Task: estimate the rev-vdW-DF2 result for ScGe2BiTe5 (R3m).
Answer: heat of formation -0.43 eV atom⁻¹

Task: estimate the SCAN result for a Rh_Si center in HfCo2Si2 (I4/mmm) (1 in every 10 substituted).
Answer: N(E) within ~0.4 eV of E_F 0.510 states/eV per atom

Task: estimate the hybrid DFT (HSE06) result for an In_Si center in cadmium silicon arsenide (P-4m2) (1 in every 8 substituted).
Answer: substitutional energy -0.39 eV

Q: What does HSE12s give for a nanosheet of ordered InTe0.5Se0.5 (P-3m1) (thickness 1 layer) (remark: doubtful)?
A: The EA is 3.95 eV.

Q: What does BEEF-vdW give for Pt12AlGa3 (P-42m) (remark: doubtful: it includes the strain energy of another functional's geometry)?
A: The ΔE_mix vs. I4/mcm Pt3Al and I4/mcm Pt3Ga is -0.213 meV atom⁻¹.

Q: What does TASK give for a Ru_Mg center in magnesium tetraboride (Pnma) (1 in every 8 substituted) (remark: doubtful: the moment doesn't fit the electron count, so bands are partly filled on this k-mesh)?
A: The calculated HOMO-LUMO energy gap ΔE_HL is 0.000 eV.

Task: estimate the hybrid DFT (HSE06) result for a Mg_Nb center in gadolinium niobate (C2/c) (1 in every 4 substituted).
Answer: calculated largest gap near E_F 2.747 eV, calculated HOMO-LUMO energy gap ΔE_HL 0.292 eV, total magnetization of the cell 25 μB and largest local spin magnetic moment μ_spin 6.950 μB
Experiment gives undoped GdNbO4 (monoclinic fergusonite, C2/c) a band gap of 4.93 eV (powder, UV-vis diffuse reflectance).

Task: estimate the N12 result for a Nb_In center in ε-indium sulfide (1 in every 12 substituted) (remark: doubtful: the moment doesn't fit the electron count, so bands are partly filled on this k-mesh).
Answer: calculated largest gap near E_F 0.883 eV and calculated HOMO-LUMO energy gap ΔE_HL 0.000 eV
In experiments on undoped In2S3 (β, I41/amd), the band gap is 2.1 eV (indirect).

Task: estimate the DFT (r2SCAN) result for a Pt_Fe center (site 1 of 3) in Co3Fe3Mn (Fmm2) (dopant: Pt, 16.7%).
Answer: N(E) within ~0.4 eV of E_F 0.723 states/eV per atom, electron spin polarization in an energy window around E_F -28.96 %, total magnetization of the cell 30.61 μB and largest local spin magnetic moment μ_spin 2.972 μB

Q: What does hybrid DFT (HSE06) give for ordered Sn0.8Ge0.2Te(100) surface (I4) (t_film = 4.9 Å)?
A: The surface formation energy is 0.23 J/m2.

Task: estimate the DFT (r2SCAN) result for Ta3Sr4LiO12 (Im-3m).
Answer: conduction-band effective mass 0.73 m_e

Q: What does SOGGA11 give for AlPt5Si (P4/mmm)?
A: The N(E) within ~0.4 eV of E_F is 0.441 states/eV per atom.

Task: estimate the DFT (PBEsol) result for Tl2HfBr2I4 (C2/m).
Answer: hole effective mass m_h* harmonically averaged over directions 0.848 m_e

Q: What does rVV10 give for ordered HfSSe0.6Te0.4 (Cm)?
A: The average volume per atom is 25.4 Å³ per atom.

Q: What does DFT (PBEsol) give for Ag3PdSc4(110) surface (P4/mmm) (t_film = 4.7 Å)?
A: The vacuum work function is 3.54 eV.

Q: What does HSE06@PBE give for ordered GaP0.2As0.8(100) surface (Imm2) (t_film = 6.0 Å)?
A: The ionization potential (IP) is 5.48 eV.

Q: What does hybrid DFT (HSE06) give for a Te_P center (next to 2 P) in HgP2 (P4_32_12) (1 in every 32 substituted)?
A: The substitutional energy is 1.52 eV.

Q: What does r²SCAN+D3(BJ) give for ordered HfMo0.5W0.5S2Te2 (Cm) (remark: doubtful: it includes the strain energy of another functional's geometry)?
A: The heat of formation is -0.82 eV atom⁻¹.

Task: estimate the r²SCAN0 result for S substituting for Br in K3F2Br (Immm) (1 in 5) (remark: doubtful).
Answer: calculated largest gap near E_F 3.107 eV

Task: estimate the DFT (LDA) result for Nb4Cr4CN3 (Amm2).
Answer: N(E) within ~0.4 eV of E_F 0.423 states/eV per atom

Q: What does SCAN give for a V_P^{×} center (site 2 of 3) in ordered AlP0.375As0.5Sb0.125 (Pm) (relative to the pure elements, supercell of 64 atoms) (remark: doubtful: it includes the strain energy of another functional's geometry)?
A: The ΔE_f is 4.22 eV.

Task: estimate the DFT (r2SCAN) result for Al3Ni2Ru3Ti2 (P4mm).
Answer: average volume per atom 13.3 Å³ per atom

Q: What does DFT (PBEsol) give for SnAgSc (P6_3mc)?
A: The N(E) within ~0.2 eV of E_F is 0.241 states/eV per atom.

Task: estimate the DFT (PBEsol) result for AgNa4Cl5 (R-3m).
Answer: θ_D from the mean sound velocity 256.8 K